Simulation summary

| Compound | Space group | System | Theory | Result | experiment |
|---|---|---|---|---|---|
| zinc-blende AlAs | F-43m | - | AM05 | a-axis lattice constant 5.682 Å | a = 5.661 Å (zincblende, 298 K) |
| rock-salt CZr | - | - | LAK | compression modulus 224 GPa | bulk modulus 206 GPa (298 K) |
| M'-type O<sub>4</sub>TaY | - | - | BEEF-vdW | a-axis lattice constant 5.152 Å; cell length b 5.562 Å; lattice parameter c 5.347 Å; lattice angle β 96.18 deg | a = 5.11, c = 5.292 Å (XRD, on the paper's own axes) |
| zinc-blende GaP | - | - | vdW-DF3-opt2 | longitudinal sound speed 6.02 km/s; transverse sound velocity v<sub>t</sub> 3.55 km/s; Debye characteristic temperature 425 K | longitudinal speed of sound 6.32 km/s (298 K), transverse speed of sound 3.75 km/s, Debye temperature 446 K (sphalerite) |
| bromellite (BeO) | - | - | r2SCANh | C<sub>33</sub> 510 GPa; C<sub>44</sub> 152 GPa; C<sub>66</sub> 171 GPa | C33 491.6 GPa (bromellite, single crystal), C44 153 GPa (bromellite, 298 K), C66 152 GPa (single crystal) |
| GdC2 | I4/mmm | - | optB86b-vdW | volume 14 Å^3/atom | - |
| CsCl-type CsI | Pm-3m | using the r2SCAN-rVV10 relaxed structure | DFT-HSE06 | calculated band-gap energy 4.9 eV | band gap 6.4 eV (B2 (CsCl type), at zero pressure) |
| CdSe<sub>4</sub>SnTl<sub>2</sub> | I-42m | using the r2SCAN-rVV10 relaxed structure | DD-RSH-CAM with spin-orbit coupling | calculated band-gap energy 1.0 eV | band gap 1.39 eV (optical) |
| Cs2Hg3I8 | Cm | - | MS2 | calculated smallest valence-to-conduction band separation at the same k-point 2.13 eV | - |
| xenotime erbium(III) phosphate | - | - | LAK | formation energy per atom -3.3 eV per atom | formation enthalpy -1985 kJ/mol (powder, 298 K, oxide-melt drop solution calorimetry) |
| hcp Co | P6<sub>3</sub>/mmc | - | OFR2 | magnetization M 1.6 Bohr magnetons per atom | saturation moment per atom 1.7 μB (hcp) |
| In<sub>3</sub>Pd<sub>2</sub> | P-3m1 | - | r2SCAN+D4 | formation energy per atom -0.6 eV per atom | formation enthalpy -276.1 kJ/mol (powder, 320 K, tin solution calorimetry) |